Task: estimate the DFT-PBEsol result for Mg2Hg2Se3Te in R3m (-1% biaxial strain in the (11-20) plane).
Answer: strain energy 1.187 meV atom⁻¹ and avg. in-plane stress (+ = tension) -0.659 GPa

Task: estimate the DFT-HSE06 result for Rb2NaCaF6 in Fm-3m (at 3 GPa).
Answer: lowest q = 0 optical phonon frequency ν_opt (minus sign if imaginary) -42.46 cm⁻¹

Task: estimate the DFT-PBEsol result for TaNi2In in Fm-3m.
Answer: cell volume per atom 14 Å3/atom

Task: estimate the MACE-MPA-0 (machine-learned potential) result for CaMnRhP2 in I-4m2 (+0.5% uniaxial strain along [100]).
Answer: lowest q = 0 optical phonon frequency ν_opt (minus sign if imaginary) 143.8 cm⁻¹

Task: estimate the r²SCANh result for TeSe2 in R-3m (+1% uniaxial strain along [1-100]) (remark: doubtful).
Answer: calculated smallest valence-to-conduction band gap at the same k-point 0.509 eV

Task: estimate the DFT-HSE06 result for ZrHfAg in P4/nmm.
Answer: lowest q = 0 optical phonon frequency ν_opt (minus sign if imaginary) 67.48 cm⁻¹

Q: What does vdW-DF2 give for LiIrSSe in R3m?
A: The lowest q = 0 optical phonon frequency ν_opt (minus sign if imaginary) is -85.64 cm⁻¹.

Q: What does DFT-HSE06 give for calcium orthosilicate in Fddd?
A: The compression modulus is 105 GPa.
When Ca2SiO4 (P21/c) is measured, the bulk modulus is 103 GPa (powder).

Q: What does PET-OMat-S (machine-learned potential) give for WCu4 in R-3m?
A: The elastic stiffness constant C11 is 216.7 GPa, the elastic stiffness constant C12 is 183.2 GPa, the elastic stiffness constant C13 is 99.63 GPa, the elastic stiffness constant C33 is 257.6 GPa and the elastic stiffness constant C44 is 56.92 GPa.

Task: estimate the DFT-PBEsol result for NbRhGe in F-43m (+0.5% uniaxial strain along [110]).
Answer: calculated smallest valence-to-conduction band gap at the same k-point 0.972 eV

Q: What does HSE06+D3 give for sulfurous anhydride in Aea2 (at 1 GPa)?
A: The lowest q = 0 optical phonon frequency ν_opt (minus sign if imaginary) is 57.83 cm⁻¹.

Q: What does GFN1-xTB (tight binding) give for SnSi3 in P3m1?
A: The cell volume per atom is 24 Å3/atom.